With PET-OMAD-S (machine-learned potential), we obtain for zinc-blende SiGe in F-43m (-2% uniaxial strain along [111]) a lowest zone-center optical phonon frequency (negative if imaginary) of 405.7 cm-1.

Calculations on Sn3CGe2 in P3m1 with PET-OMat-S (machine-learned potential) yield a volume of 25.3 A^3/atom.

Calculations on TaVMoO8 in Cm (-3% biaxial strain in the (100) plane) with r²SCAN yield a length of lattice vector a of 20.38 angstrom, a unit-cell parameter b of 3.630 angstrom, a unit-cell edge length c of 3.825 angstrom, a mass density of 5.350 g/cc, a mean nearest-neighbour (NN) spacing of 1.787 angstrom and a shortest Mo–X distance (X in the first shell) of 1.716 angstrom.

In experiments on unstrained NiO (R-3m), the ordered moment is 1.94 μB (for Ni, 2 K, neutron powder diffraction). Calculations on NiO (nickel(II) oxide) in R-3m (+2% uniaxial strain along [11-20]) with PBEsol+U yield a largest atomic spin magnetic moment of 1.651 μB.

With RPBE, we obtain for Be5Sc in P6/mmm a density of electronic states g(E) within roughly 0.2 eV on either side of the Fermi level of 0.275 states/eV per atom.

With PBE, we obtain for BaCaOSe in P4/mmm a calculated minimum direct band gap of 1.638 eV.

Calculations on CsCl-type ZrRu with LDA (VWN) yield a density of electronic states g(E) within roughly 0.2 eV on either side of the Fermi level of 0.317 states/eV per atom, a mean Fermi speed of 6.859 10⁵ m/s, a direction-averaged Drude plasma frequency of 4.955 eV and a mean ρ0 × λ over crystal directions of 15.90 10⁻¹⁶ Ω m².

Calculations on Cd3Mg4O7 in Imm2 with r²SCAN yield a volume of 13.6 A^3/atom.

Calculations on TaVSi4 in P6222 with r²SCAN yield a density of electronic states g(E) within roughly 0.4 eV on either side of the Fermi level of 0.369 states/eV per atom and an energy relative to the P2 ordering of 7.423 meV per atom.

With PBE, we obtain for InGaO3 in P63/mmc (-0.8% biaxial strain in the (0001) plane) a me* of 0.18 m_e.

Calculations on Mn2FeSb in F-43m with LDA yield a lowest zone-center optical phonon frequency (negative if imaginary) of 203.3 cm-1.

With PBEsol, we obtain for ordered Si0.5Sn0.5 in P3m1 a Hill-averaged shear modulus GH of 35.94 GPa, a modulus of elasticity (Hill average) of 90.22 GPa, an elastic constant C11 of 113.7 GPa, an elastic constant C12 of 39.41 GPa, an elastic constant C13 of 27.93 GPa and an elastic constant C33 of 134.9 GPa.

Calculations on WTi3Si4 in Pmm2 (at 4 GPa) with r²SCAN yield a calculated energy gap of 0.00 eV.

Calculations on InGa3Al2N6 in P3m1 with PBE yield a volume of 12.1 A^3/atom.

Calculations on cubic PZO in Pm-3m with LDA yield a me* of 0.26 m_e.

With PBE, we obtain for Ba3Hf2SnO9 in Pmmm (on the lattice of Ba3Ti2SnO9) (remark: doubtful) a directional harmonic mean hole mass ⟨1/mh*⟩⁻¹ of 1.112 m_e.